DFT results

Formula  Space group  System  Theory  Remark  Result  experiment
(001)-oriented Ti2NbN3 surface  I4/mmm  12.8 Å thick film  DFT (PBEsol)  -  avg. NN distance rNN 2.070 Å; separation of the film's two opposite outermost atomic planes 10.81 Å; shortest interatomic distance d_min 1.992 Å  -
Pb2PF  R-3m  S substituting for P, 12.5% S  DFT (PBE)  doubtful  density of states N(E) averaged over approximately EF ± 0.4 eV 0.144 states/eV per atom  -
TiWAl6  P4/mmm  V substituting for W, 1 in 4  r2SCAN meta-GGA  -  substitutional energy -0.73 eV  -
ordered WS0.5Se1.5  P3m1  neutral S vacancy defect (Vac_S), relative to the pure elements, supercell of 24 atoms  DFT (PBE)  doubtful: it includes the strain energy of another functional's geometry  ΔEf 3.35 eV  -
Y2ScGaN4  R-3m  Ca substituting for Y, 1 in 8  r²SCAN+rVV10  -  calculated max. energy gap near EF 1.091 eV; calculated energy of the lowest unoccupied state relative to the highest occupied state 0.000 eV  -
YSc2InN4  I-4m2  (100) surface, 9.3 Å film  DFT (PBEsol)  -  avg. NN distance rNN 2.211 Å; separation of the film's two opposite outermost atomic planes 7.137 Å; shortest interatomic distance d_min 2.141 Å  -
ordered Mg0.75Zn0.25Se  P-43m  -  PET-MAD-S 1.6 (machine-learned potential)  -  compression modulus 51 GPa  -
(11-20)-oriented delafossite silver aluminate surface  R-3m  8.6 Å thick film  HSE06@PBE  -  calculated direct gap Eg,dir 2.795 eV  -
W4Ge3Si5  Amm2  Mo substituting for W (next to 2 Ge and 8 Si), 25% Mo  DFT (PBEsol)  -  density of states N(E) averaged over approximately EF ± 0.4 eV 0.170 states/eV per atom  -
BiSbSe2Te  R3m  -  GLLB-SC  -  calculated E_gap 0.84 eV  BiSbSe2Te (tetradymite solid solution, R-3m): band gap 0.3 eV (77 K, scanning tunneling spectroscopy)
Janus PtSSe  -  sheet, 2-layer slab  PBE+D3(BJ)  doubtful  E_vac − E_CBM 5.32 eV  -
(111)-oriented NaTl-type LiZn surface  -  10.7 Å thick film  PBE+D3(BJ)  -  work function φ 2.81 eV  -
matlockite-type BaFI  P4/nmm  (100) surface, 11.5 Å film  PET-MAD-S 1.6 (machine-learned potential)  -  surface formation energy 0.39 J/m^2  -
Au3Cd2  C2/m  -  PBEsol+D3(BJ)  -  density of states N(E) averaged over approximately EF ± 0.2 eV 0.268 states/eV per atom  -
PtCu3Al6  P3m1  neutral Al-on-Cu antisite (site 2 of 3), 30-atom cell  optB88-vdW  -  density of states N(E) averaged over approximately EF ± 0.4 eV 0.277 states/eV per atom  -
ordered Al1.5Ga0.5CO  Pm  -  r²SCAN+D3(BJ)  doubtful: it includes the strain energy of another functional's geometry  formation energy referenced to the R3m phases of Ga2CO and Al2CO -23.23 meV per atom  -